Compound	Symmetry	experimental value	Method	Remark	Result
Al1 In1 S2	C2/c	-	DFT-PBEsol	-	hole conductivity effective mass (directional harmonic mean) 0.502 m0; Voigt–Reuss–Hill shear modulus 11.67 GPa; E_VRH 30.09 GPa; Poisson's ratio (Hill) 0.289; longitudinal acoustic velocity (polycrystalline average) 3.271 km/s
Sr2YFeO6	Fm-3m	-	DFT-r2SCAN	not the ground state; doubtful	hole conductivity effective mass (directional harmonic mean) 1.361 m0
Ag2 Hf1 Mg1 Te4	I-42m	-	DFT-r2SCAN	-	hole conductivity effective mass (directional harmonic mean) 0.973 m0; ω_max(Γ) of the simulation cell 224.0 1/cm
Ag1 Bi4 La1 S8	R3m	-	DFT-PBEsol	-	hole conductivity effective mass (directional harmonic mean) 1.097 m0; Voigt–Reuss–Hill shear modulus 9.74 GPa; E_VRH 27.39 GPa; c11 71.22 GPa; c12 47.52 GPa
Pt1 S6 Se1 Te1	Cm	-	HLE17	-	hole conductivity effective mass (directional harmonic mean) 1.002 m0
Bi1 Ca1 Na1	F-43m	-	mBEEF	-	hole conductivity effective mass (directional harmonic mean) 1.533 m0
Al5 As2 P2 Sb1	R3m	-	DFT (LDA)	-	hole conductivity effective mass (directional harmonic mean) 0.283 m0
Pb1 S1 Se1 Zn1	P3m1	-	DFT-PBEsol	-	hole conductivity effective mass (directional harmonic mean) 0.799 m0; Voigt–Reuss–Hill shear modulus 22.55 GPa; E_VRH 59.31 GPa; c11 89.20 GPa; c12 34.11 GPa
F1 O2 Sb1 Zn1	P21/m	-	rVV10	-	hole conductivity effective mass (directional harmonic mean) 1.589 m0; Voigt–Reuss–Hill shear modulus 27.12 GPa; E_VRH 70.86 GPa; Poisson's ratio (Hill) 0.306
Li1 Lu1 S1 Te1	P3m1	-	LDA (VWN)	-	hole conductivity effective mass (directional harmonic mean) 0.326 m0
SrSi2 (strontium disilicide)	Pnma	SrSi2 (P4132): hole mass = 0.154 m_e (single crystal, Shubnikov-de Haas)	DFT-r2SCAN	-	hole conductivity effective mass (directional harmonic mean) 0.352 m0; ω_max(Γ) of the simulation cell 508.2 1/cm
InB3N4	Cm	-	DFT (LDA)	doubtful	hole conductivity effective mass (directional harmonic mean) 0.923 m0
K2Ag2TiSe4	C222	-	DFT-PBEsol	doubtful	hole conductivity effective mass (directional harmonic mean) 0.663 m0
Cs1 S2 Sc1	P63/mmc	-	TM	-	hole conductivity effective mass (directional harmonic mean) 0.633 m0
Al3 Ba2 In1 Se4 Te4	Pm	-	r²SCAN+D3(BJ)-ATM	-	hole conductivity effective mass (directional harmonic mean) 0.691 m0; E_mix (ref. BaAl2Se2Te2 and BaIn2Se2Te2, both Cccm) 6.054 meV per atom
Lu3AgO6	P-1	-	DFT-r2SCAN	doubtful	hole conductivity effective mass (directional harmonic mean) 1.470 m0
Li1 Na1 Se2 Zn1	P3m1	-	DFT (LDA)	-	hole conductivity effective mass (directional harmonic mean) 0.454 m0; Voigt–Reuss–Hill shear modulus 21.68 GPa; E_VRH 55.03 GPa; c11 81.34 GPa; c12 32.19 GPa
Ba1 Cs2 Sn2 Te4	C2/m	-	DFT-PBEsol	-	hole conductivity effective mass (directional harmonic mean) 0.579 m0; Voigt–Reuss–Hill shear modulus 9.53 GPa; E_VRH 24.23 GPa; Poisson's ratio (Hill) 0.271; longitudinal acoustic velocity (polycrystalline average) 2.410 km/s
NaHSe (sodium hydrogen selenide)	Ama2	-	DFT-r2SCAN	doubtful	hole conductivity effective mass (directional harmonic mean) 1.212 m0
Ca1 O6 Sn1 W1	P312	-	MS-PBEl	doubtful	hole conductivity effective mass (directional harmonic mean) 4.918 m0
Br6 Ge1 Sb1 Tl1	P312	-	revTPSS	-	hole conductivity effective mass (directional harmonic mean) 0.528 m0
As2 Ge1 O8 Sr1	C2/m	-	DFT-PBEsol	doubtful	hole conductivity effective mass (directional harmonic mean) 1.988 m0
Ag1 Ca1 Cl1 Se1	R-3m	-	r²SCAN-L	-	hole conductivity effective mass (directional harmonic mean) 0.825 m0
Al5P2AsSb2	R3m	-	DFT-PBEsol	-	hole conductivity effective mass (directional harmonic mean) 0.243 m0; Voigt–Reuss–Hill shear modulus 35.99 GPa; E_VRH 91.59 GPa; c11 120.7 GPa; c12 41.79 GPa